crystal, symmetry, case, measured, functional, remark, result
Y3GaO6, "Cmc21, no. 36", +1% biaxial strain parallel to (001), -, PBEsol, -, "energy relative to the unstrained cell 2.021 meV/atom; mean in-plane stress, positive in tension 2.692 GPa"
LiUFe4Sb4, "Cmmm, no. 65", -, -, r2SCAN, -, density of states within about 0.2 eV of the Fermi level 0.416 states/eV per atom; spin polarisation near the Fermi level 15.83 %; largest spin moment on one atom 2.748 μB
Ca2MgMoO6, "C2/m, no. 12", -, -, PBE0, -, onset of strong absorption (10 per μm) 4.916 eV; reflectance at 589 nm 12.89 %; refractive index at 589 nm 2.120; extinction coefficient at 589 nm 0.000; refractive index at 193 nm 1.705; extinction coefficient at 193 nm 1.072
Ag3AuSb4Te4, "P-1, no. 2", "ordered, space group P-1, 50% unlike pairs", -, optB88-vdW, doubtful: it includes the strain energy of another functional's geometry, energy relative to the Cm order -2.018 meV/atom
BaPd2Sb2, "I4/mmm, no. 139", "+3.6% strain along the [100] axis, no transverse cell relaxation", -, PET-MAD-S 1.6 (machine-learned potential), -, "energy relative to the unstrained cell 11.27 meV/atom; uniaxial stress, positive in tension 3.947 GPa"
TaPdTe4, Cm, -, -, r2SCAN+rVV10, -, volume 26.7 Å³/atom
MnCo, "Pm-3m, no. 221", -, -, PBEsol, -, density of states within about 0.2 eV of the Fermi level 0.900 states/eV per atom; mean Fermi velocity 3.222 10⁵ m/s; spin polarisation near the Fermi level 81.13 %; largest spin moment on one atom 2.732 μB; magnetocrystalline anisotropy (positive for an easy axis) 0.000 meV/atom; magnetocrystalline anisotropy per volume (positive for an easy axis) 0.000 MJ/m³
SrNiGe2, "Cmcm, no. 63", +2.4% biaxial strain parallel to (010), "SrNiGe2 (Cmcm): a = 4.429, b = 17.42, c = 4.2 Å (single crystal, single-crystal X-ray diffraction, on the paper's own axes)", r2SCAN, -, lattice constant a 4.512 Å; lattice constant b 16.81 Å; lattice constant c 4.279 Å; density 5.968 g/cm³; mean distance to the nearest neighbour 2.587 Å; shortest distance from Ge to its first shell of neighbours 2.358 Å